[DFT (LDA)] ScCd3C (Pm-3m), on the lattice of ScAg3C: mean nearest-neighbour (NN) spacing = 2.305 Å, Cd-site bond length averaged over the 2 nearest neighbours = 2.128 Å
[HSEsol] GaTe, nanosheet, on the lattice of GaSe: electron affinity = 3.41 eV
[rev-vdW-DF2] WVSe₂Te₂ (P3m1, trigonal): ΔH_f = -0.39 eV/atom
[DFT-r2SCAN] ordered Ba₀.₅Sr₀.₅HfO₃ (Pmm2, orthorhombic), +2% biaxial strain in the (100) plane: conduction-band effective mass = 0.55 m_e
[r2SCAN+rVV10] SnWS₄ (P-6m2, hexagonal): ΔH_f = -0.51 eV/atom
[DFT-PBE] Rb₂S₃ (Cmc2₁, orthorhombic), -1% biaxial strain in the (100) plane: maximum distance from Rb to its first-shell neighbors = 3.804 Å, perpendicular strain ε_⊥ along the (100) normal = 0.706 %
[DFT-PBEsol] ZrVSe₄ (Pc, monoclinic), -2.4% biaxial strain in the (001) plane: net magnetic moment μ = 0.17 Bohr magnetons per atom
[DFT-PBEsol] Bi₂O₂Se (I4/mmm, tetragonal), +4.5% uniaxial strain along [001], other dimensions held: calculated energy gap = 0.44 eV
[DFT-PBE] SiSn (F-43m): energy difference ΔE with respect to the R3m phase = -41.20 meV/atom
[CHGNet 0.3.0 (machine-learned potential)] Ru (Im-3m, cubic) (remark: doubtful: the cell is unstable against strain in DFT): elastic tensor component C11 = 216.4 GPa, elastic tensor component C12 = 242.9 GPa, elastic tensor component C44 = -16.31 GPa
[DFT-PBE] thortveitite-type In₂Si₂O₇: conduction-band effective mass = 0.35 m_e
[PET-OMat-S (machine-learned potential)] MnFeCo₆ (Fm-3m, cubic): ΔH_f = 0.04 eV/atom
[DFT (LDA)] MoBC (P-6m2, hexagonal): density of electronic states g(E) within roughly 0.2 eV on either side of the Fermi level = 0.461 states/eV per atom, mean carrier speed at the Fermi energy = 5.870 10⁵ m/s
[DFT (LDA)] MgFeO3 (R-3), -2% uniaxial strain along [0001]: net magnetic moment μ = 0.40 Bohr magnetons per atom
[DFT-PBEsol] ScInAlN3 (I4mm): a-axis length = 3.150 Å, lattice parameter c = 13.14 Å, density = 5.829 g cm⁻³, mean nearest-neighbour (NN) spacing = 2.078 Å, shortest N–neighbor distance in the first coordination shell = 2.033 Å, maximum distance from N to its first-shell neighbors = 2.428 Å
[MACE-MPA-0 (machine-learned potential)] Heusler MnCo2Si (Fm-3m): atomic volume = 11.0 Å³/atom [observed: volume = 11.09 Å³/atom (diffraction)]